Compound & Symmetry & Case & Method & Remark & Result & experiment \\
\hline
BaSi2 & No. 191 & - & r²SCAN & - & average volume per atom 25.0 Å^3/atom & volume = 26.87 Å³/atom (diffraction) \\
K2BaSnI6 & No. 146 & -0.8% uniaxial strain along [11-20] & PBEsol & - & wavenumber of the lowest-lying optical phonon at the Brillouin zone centre (negative if imaginary) 25.12 cm^-1 & - \\
BaScAu2Ga2 & No. 164 & - & PET-OMAD-S (machine-learned potential) & - & arithmetic mean of the Voigt and Reuss shear moduli 30.33 GPa; aggregate Young's modulus Y (VRH) 79.15 GPa; elastic stiffness constant C11 144.7 GPa; elastic stiffness constant C12 62.38 GPa; elastic stiffness constant C13 31.88 GPa; elastic stiffness constant C33 92.62 GPa & - \\
1T-PtSe2 & P-3m1 & +1.5% uniaxial strain along [11-20], other dimensions held & LDA & doubtful: it relaxed to a cell whose proportions differ from the given one's by over 8% & density of states within about 0.2 eV of the Fermi energy 0.280 states/eV per atom; mean Fermi speed 4.674 10⁵ m/s; total energy per atom referenced to zero strain 2.709 meV atom⁻¹; axial stress under uniaxial loading (tensile positive) 3.023 GPa & - \\